Calculated properties

AlF₅Tl₂ (space group P4/mmm, #123)
functional: r2SCAN+rVV10
volume: 18 Å³/atom
experimental value: AlF5Tl2 (Cmcm): volume 19.32 Å³/atom (diffraction)

Mo₄Sb₂Ta (space group I4/mmm, #139), no spin
functional: r2SCAN
bulk modulus: 82 GPa

MnO₄Rh (space group P-42₁m, #113)
functional: r2SCAN+U
energy of formation: -1.4 eV/atom

silicon diphosphate (space group R-3, #148)
functional: HSE06
calculated least direct gap: 8.71 eV

GdRh2GeSi (space group P4/mmm)
functional: r2SCAN
energy of formation: -1.1 eV/atom

AcLi₂N₃Ra₂ (space group P3m1, #156)
functional: rev-vdW-DF2
net moment: 0.0 μB/atom

ZrMnNi4 (space group F-43m)
functional: r2SCAN
energy of formation: -0.4 eV/atom

Br₃CsYb (space group Pm-3m, #221)
functional: r2SCAN+rVV10
net moment: 0.0 μB/atom

tetragonal strontium nickel molybdate
functional: r2SCAN
volume: 12 Å³/atom
experimental value: volume 12.16 Å³/atom (diffraction)

Sb4Se3S3 (space group Pmc21)
functional: r2SCAN+D4
density: 5.21 g/cm³
energy above competing phases: 8 meV/atom

CrMnS₂ (space group Pmc2₁, #26)
functional: HSE06
calculated band gap: 0.0 eV

LiLuO₄Pb (space group Cmc2₁, #36)
functional: r2SCAN
energy of formation: -2.2 eV/atom

Ca₂PbS₃ (space group Immm, #71)
functional: r2SCAN
bulk modulus: 60 GPa

Y3Ge3Si2 (space group P-62m)
functional: r2SCAN
net moment: 0.0 μB/atom

H₉N₃O₄S₂ (space group P1, #1), no spin
functional: r2SCAN+D4
density: 1.69 g/cm³

Li₃Mo₂N₄ (space group P3m1, #156)
functional: r2SCAN
net moment: 0.0 μB/atom

Cs₂H₄Sr (space group I4/mmm, #139), start: HSE06
functional: GW (G0W0 from HSE06)
calculated band gap: 5.6 eV

Ba2Mo5O6N3 (space group P-4m2)
functional: r2SCAN
volume: 13 Å³/atom

spinel lithium orthomolybdate
functional: G0W0 from r2SCAN (with r2SCAN's spin-orbit coupling added)
calculated least direct gap by G0W0 with spin-orbit coupling: 6.69 eV
calculated excess of the least direct gap over the band gap by G0W0 with spin-orbit coupling: 0.06 eV

BaZn(CO3)2 (space group I-42d)
functional: r2SCANh
calculated least direct gap: 5.80 eV
density: 3.93 g/cm³
energy above competing phases: 32 meV/atom

Co₁₁Si₅V₄ (space group I4/m, #87)
functional: r2SCAN
largest atomic moment: 1.71 μB
magnetisation: 0.79 T
size of the spin polarisation at Fermi level: 100 %
lead of parallel spins over the best other order: 71 meV per magnetic atom

HfIrLiPb (space group F-43m, #216)
functional: r2SCAN
energy of formation: -0.5 eV/atom

PdP2O6 (space group Pmna)
functional: r2SCAN
energy of formation: -1.9 eV/atom

TlHg2SbTe4 (space group R-3m)
functional: HSE06
calculated band gap: 0.5 eV